## Bi2RuFeO6 (R3, no. 146), biaxially strained by -2% in the (0001) plane
PET-OMat-S (machine-learned potential) results
energy relative to the unstrained cell: 7.162 meV/atom
mean in-plane stress, positive in tension: -4.323 GPa

## 3R-MoTe2 (R3m, no. 160)
HSE06@PBE results
calculated smallest direct gap: 1.591 eV
experiment: MoTe2 (P63/mmc): smallest direct gap = 1.06 eV (spectroscopic ellipsometry)

## IF3 (Cmc21), +1.5% shear strain between [001] and [010]
PET-OMat-S+D3(BJ) (machine-learned potential) results
energy relative to the unstrained cell: 0.132 meV/atom
shear stress: 0.135 GPa

## ZrTi4N5 (R-3m)
PBEsol results
lattice constant a: 3.026 Å
lattice constant c: 37.09 Å
density: 5.975 g/cm³
mean distance to the nearest neighbour: 2.126 Å
shortest distance from Ti to its first shell of neighbours: 2.107 Å
longest distance from Ti to its first shell of neighbours: 2.123 Å

## PtPdMn2 (P4mm, no. 99)
PBE results
remark: not the ground state; doubtful
volume: 14.3 Å³/atom

## Ga5P3As2 (R3m)
PBEsol results
mean electron effective mass: 0.09 m_e

## FeCuPdNi (Pmm2, no. 25)
PBE results
density: 9.289 g/cm³
mean distance to the nearest neighbour: 2.559 Å
lattice constant a: 3.765 Å
lattice constant b: 3.819 Å
lattice constant c: 10.61 Å
mean distance from the Cu site to its 12 nearest neighbours: 2.600 Å

## cubic ZrO2 (Fm-3m, no. 225)
PBE results
density: 6.104 g/cm³
experiment: density = 6.09 g/cm³ (cubic, theoretical (fully dense))

## low quartz (SiO2), under uniaxial strain of +2.25% in the [0001] direction
PBE+D3(BJ) results
mean electronic relative permittivity: 2.438
experiment: unstrained SiO2 (α-quartz, P3121): electronic permittivity = 2.4

## Ca2TiSnO6 (R3m, no. 160)
PBE results
remark: doubtful
mean distance from the Ca site to its 3 nearest neighbours: 2.450 Å

## KNb4O5F (P4/mmm, no. 123)
r²SCAN results
volume: 13.2 Å³/atom
experiment: volume = 13.15 Å³/atom (diffraction)

## MgAl2SiO6 (P-3m1, no. 164)
LDA (VWN) results
mean electron effective mass: 0.46 m_e

## Ag4FCl3 (P4/mmm)
PBEsol results
volume: 18.8 Å³/atom

## RbSbF6 (R-3, no. 148), biaxially strained by +1.2% in the (10-10) plane
AM05 results
mean electron effective mass: 1.05 m_e

## InBSH4 (F-43m)
PET-MAD-S 1.6 (machine-learned potential) results
bulk modulus: 57 GPa

## MgNb3 (Pm-3n, no. 223), biaxially strained by +2% in the (001) plane
LDA results
density of states within about 0.2 eV of the Fermi level: 1.292 states/eV per atom
energy relative to the unstrained cell: 3.236 meV/atom
mean in-plane stress, positive in tension: 2.986 GPa